Formula; Space group; Case; Method; Volume per atom [Å3/atom]; measured
NiNa2F6; Fm-3m; -; PET-OMat-S (machine-learned potential); 12.5; -
Zn2Na2CSe; P4mm; uniaxial strain ε = -2.4% along [001]; PBEsol; 16.8; -
2H-copper scandium oxide; -; -; PBEsol; 12.6; volume 12.74 Å³/atom (290 K, diffraction)
ordered PbS0.5Se0.25Te0.25; Pm; (100) in-plane biaxial strain of +2.25%; rev-vdW-DF2; 30.3; -
B1 barium telluride; -; -; PET-OMAD-S (machine-learned potential); 41.9; volume 42.62 Å³/atom (diffraction)
Ni3RuGeSi3; Pm; -; PET-OMat-S (machine-learned potential); 12.9; -
ordered In0.75Ga0.25P0.75As0.25; Pmm2; -; PBEsol; 24.6; -
Sn3Si4C5Ge2; Cm; -; MACE-MPA-0 (machine-learned potential); 15.7; -
bismuth oxyselenide; I4/mmm; uniaxial strain ε = +4.5% along [001]; PBEsol; 18.8; unstrained Bi2O2Se (I4/mmm): volume 18.49 Å³/atom (diffraction)
GaAlSb2; P-4m2; -; PBEsol; 29.0; -
CoMoSi; P-62m; uniaxial strain ε = -0.75% along [11-20]; PET-MAD-S 1.6 (machine-learned potential); 12.4; -
ordered Zn3As1.5P0.5; R-3m; -; PET-MAD-S 1.6 (machine-learned potential); 19.5; -
cubic perovskite CsCaBr3; Pm-3m; -; CHGNet 0.3.0 (machine-learned potential); 38.6; -
Ti4CN3; Pm-3m; uniaxial strain ε = +0.5% along [110]; GFN1-xTB (tight binding); 9.4; -
Pb2Si; Imm2; -; LAK; 36.3; -
PdRbCsIBr5; Imm2; -; PET-OMat-S (machine-learned potential); 36.8; -